In2GaAlN4 [Pm] was studied in optB88-vdW, where its atomic volume equals 13.6 A^3/atom. Within MACE-MPA-0 (machine-learned potential), MnFePd3Ni3 [P4mm] is found to have a Voigt–Reuss–Hill shear modulus of 74.33 GPa, a polycrystalline Young's modulus (Hill) of 193.7 GPa, a second-order elastic constant C11 of 231.9 GPa, a second-order elastic constant C12 of 118.8 GPa, a second-order elastic constant C13 of 139.6 GPa and a second-order elastic constant C33 of 215.0 GPa. rutile chromium dioxide [P42/mnm] (started as rutile) was studied in HSEsol, where its magnetization M equals 0.67 μ_B/atom. When CrO2 (P42/mnm) is measured, the saturation moment per atom is 0.677 μB (extrapolated to 0 K). Within DFT-PBE, HfNiCd [P-62m] is found to have a magnetization M of 0.00 μ_B/atom. Within DFT-PBEsol, Rh2CdSn [Fm-3m] is found to have a density of states N(E) averaged over approximately E_F ± 0.2 eV of 0.616 states/eV per atom and a mean carrier speed at the Fermi energy of 3.793 10⁵ m/s. RbTlPtI6 [F-43m] (on the lattice of RbKPtI6) was studied in HSE06@PBE, where its theoretical smallest direct gap equals 0.959 eV. LuPt2Ni2In4 [P63/mmc] was studied in DFT-PBE, where its unit-cell parameter a equals 4.513 Å and its lattice constant c equals 19.55 Å. Within MACE-MPA-0 (machine-learned potential), TaW2N3 [Amm2] is found to have an E_form of -0.53 eV atom⁻¹. Within DFT (r2SCAN), TiAg [Pm-3m] is found to have an atomic volume of 17.4 A^3/atom. Measurements on TiAg (P4/mmm) find a volume of 17.17 Å³/atom (diffraction). GeSi2N4 [Pm] (+1.5% uniaxial strain along [010]) was studied in GFN1-xTB (tight binding), where its theoretical band gap equals 3.94 eV. Ti3TaNb4Ru8 [P4mm] (at 16 GPa) was studied in LDA (VWN), where its theoretical band gap equals 0.00 eV. Within DFT (r2SCAN), HfTiSi2 [Cmmm] (remark: doubtful) is found to have a mean carrier speed at the Fermi energy of 4.283 10⁵ m/s.